Q: What does optB88-vdW give for a Pb_{Al} center (site 2 of 5) in YAl5N6 (P3m1, no. 156) (sublattice concentration 1/15)?
A: The net spin moment of the cell is 1 μB and the largest spin moment on one atom is 0.213 μB.

Q: What does PET-OMat-S (machine-learned potential) give for a neutral V_{C} center in HfZr2CN2 (P-3m1, no. 164) (24 atoms per supercell, pure elements as reference)?
A: The formation energy is 1.8 eV.

Task: estimate the GGA-PBE result for the Na4ZrCO6(1 0 0) surface (C2, no. 5) (slab thickness = 4.7 Å).
Answer: theoretical band gap 2.4 eV

Q: What does GGA-PBE give for the Cu2GaBS4(1 0 0) surface (I-4, no. 82) (slab thickness = 12.7 Å)?
A: The ionization energy is 5.5 eV.

Task: estimate the GGA-PBE result for LaGdH6 (R-3m, no. 166).
Answer: density of states within about 0.4 eV of the Fermi level 0.127 states/eV per atom, spin polarisation near the Fermi level -81.43 % and largest spin moment on one atom 6.722 μB

Experimentally, undoped In0.5Ga0.5As (alloy, F-43m) has a band gap of 0.81 eV.
Task: estimate the HSE result for a P_{As} center (next to 1 Ga and 3 In) in CuPt-ordered In0.5Ga0.5As (R3m, no. 160) (sublattice concentration 1/14).
Answer: theoretical widest gap near the Fermi level 0.716 eV and theoretical gap between filled and empty levels 0.716 eV

Experimentally, GeSe (Pnma) has a = 10.818, b = 3.833, c = 4.388 Å (powder XRD, on the paper's own axes) and a density of 5.6 g/cm³ (orthorhombic, 298 K).
Task: estimate the rev-vdW-DF2 result for α-GeSe (Pnma).
Answer: lattice constant a 11.12 Å, lattice constant b 3.903 Å, lattice constant c 4.356 Å, density 5.325 g/cm³, mean distance to the nearest neighbour 2.577 Å and mean spacing of the layers 5.561 Å

Q: What does r²SCAN give for the TiRuO4(0 1 0) surface (Cmmm, no. 65) (slab thickness = 6.6 Å)?
A: The electron affinity is 5.7 eV.

Q: What does r²SCAN give for the (1 1 0) surface of sinoite (disilicon dinitride oxide) (slab thickness = 9.4 Å)?
A: The theoretical band gap is 4.2 eV.

Q: What does MACE-MPA-0 (machine-learned potential) give for the Al2GeSiO7(0 1 0) surface (Cm, no. 8) (slab thickness = 3.9 Å)?
A: The surface energy is 2.1 J/m2.

Experiment gives GaSe (R3m) a band gap of 2.3 eV (film, doped, 3 layers, 77 K, Scanning tunnelling spectroscopy).
Task: estimate the HSE06@PBE result for a nanosheet of γ-gallium monoselenide (2-layer stack).
Answer: theoretical smallest direct gap 2.389 eV

Task: estimate the LDA result for a Se_{S} center in marcasite iron disulphide (sublattice concentration 1/16).
Answer: lattice constant a 4.373 Å, lattice constant b 5.333 Å, lattice constant c 3.339 Å, mean distance from the doped site to its 4 nearest neighbours 2.275 Å and change in volume per atom 1.387 %

Q: What does HSE give for the diamond-cubic germanium(0 0 1) surface (Fd-3m, no. 227) (5.8 Å film with H-terminated surfaces)?
A: The electron affinity is 3.0 eV.

Task: estimate the SevenNet-l3i5 (machine-learned potential) result for Pt12PdAu2 (C2/m).
Answer: formation energy 0.0 eV/atom

Task: estimate the PBE+D3(BJ) result for KAgSiO3 (C2/c, no. 15) (remark: doubtful: it includes the strain energy of another functional's geometry).
Answer: formation energy -1.8 eV/atom

Q: What does GGA-PBEsol give for a neutral C_{i} center in Ti6CN5 (P-1, no. 2) (24 atoms per supercell, pure elements as reference)?
A: The formation energy is 6.1 eV.